Computed values

| Crystal | Space group | System | experiment | Functional | Mean atomic volume [Å³ per atom] |
|---|---|---|---|---|---|
| Ga0.35Sc0.65TaO4 | P2/c, No. 13 | randomly mixed alloy | - | r2SCAN | 11 |
| Cr3SeBr7 | P3m1, No. 156 | - | - | r2SCAN+U+rVV10 | 25 |
| Zr0.925Si0.075O2 | P21/c | random alloy | - | r2SCAN | 12 |
| Sr3Cr2O8 | R-3m | - | volume 13.89 Å³/atom (diffraction) | r2SCAN | 14 |